compound & symmetry & case & method & cell volume per atom [Å³ per atom] & measured \\
\hline
Ag2HgSe2 & C2/m & - & r2SCAN+rVV10 & 24.6 & - \\
Ca8Ti8Te7SeO48 & P312 & - & r2SCANh & 12.6 & - \\
Ca$_3$ZrTi$_2$(BO$_3$)$_6$ & P$\bar{3}$ & - & r²SCAN & 10.7 & - \\
Y$_2$N & R$\bar{3}$m & NSP calculation & rev-vdW-DF2 & 20.6 & - \\
ilmenite-type CuVO3 & R-3 & - & r2SCAN+U & 10.1 & - \\
LaAu$_2$In$_4$ & Pnma & - & BEEF-vdW & 24.9 & volume = 22.74 Å³/atom (293 K, diffraction) \\
Cu$_7$Be & P4/mmm & - & r²SCAN & 11.0 & - \\
Rb$_2$LiAlH$_6$ & P$\bar{3}$m1 & - & r2SCANh & 14.5 & - \\
Cu$_2$ZnSiTeS$_3$ & Cm & - & HSE06+D3 & 19.3 & - \\
SnMo$_6$S$_8$ & R$\bar{3}$ & - & r²SCAN & 18.9 & volume = 18.39 Å³/atom (diffraction) \\
La$_4$Co$_3$O$_9$ & Pnma & - & r2SCAN+U & 13.8 & - \\
Ba3(PO4)2 & R-3m & - & r²SCAN & 14.7 & volume = 14.64 Å³/atom (diffraction) \\
Ca3SnSe4 & R-3m & - & r2SCAN+rVV10 & 26.3 & - \\
Sc5SiS4 & I4/m & - & GGA-PBEsol & 17.6 & - \\
Zr$_{26}$AuP$_{27}$ & Fm$\bar{3}$m & - & r²SCAN & 18.6 & - \\
MoRu$_3$ & P6$_3$/mmc & - & GGA-PBEsol & 13.8 & - \\
InSbSe$_3$ & Cmc2$_1$ & - & r2SCAN+rVV10 & 29.0 & - \\
MgCdSn2Sb4 & I-4 & - & r2SCAN+rVV10 & 34.3 & - \\
PbAl$_2$O$_4$ (lead aluminate) & Ama2 & - & HSE & 14.3 & volume = 14.14 Å³/atom (diffraction) \\
Sc$_5$Mo$_2$ & I4/mmm & - & GGA-PBEsol & 20.8 & - \\
GeSi$_2$S$_6$ & C2/c & - & r2SCAN+rVV10 & 22.2 & - \\
PdIrO$_4$ & P2/m & NSP calculation & r²SCAN & 10.6 & - \\
In$_{10}$Si$_2$O$_{19}$ & Cmc2$_1$ & - & HSE & 15.1 & - \\
Cu16Al16PoSe16S15 & C2 & - & r2SCANh & 20.2 & - \\